Crystal, Symmetry, Case, Method, Result, observed
rhombohedral LaCuO3, "R-3c, #167", uniaxial [11-20] strain of +1%, r2SCAN, lattice constant a 5.473 Å; c 13.18 Å; ρ 7.232 g/cm^3; nearest-neighbor distance averaged over all atoms 2.050 Å; shortest center-to-vertex distance in the La coordination polyhedron 2.453 Å; longest center-to-vertex distance in the La coordination polyhedron 2.827 Å, "unstrained LaCuO3 (R-3c): a = 5.499, c = 13.217 Å (diffraction)"
XeC2O4F2, C2/m, at 1 GPa, rVV10, lattice constant a 6.159 Å; unit-cell edge length b 9.782 Å; c 4.688 Å; ρ 3.030 g/cm^3; nearest-neighbor distance averaged over all atoms 1.467 Å; shortest center-to-vertex distance in the F coordination polyhedron 2.056 Å, -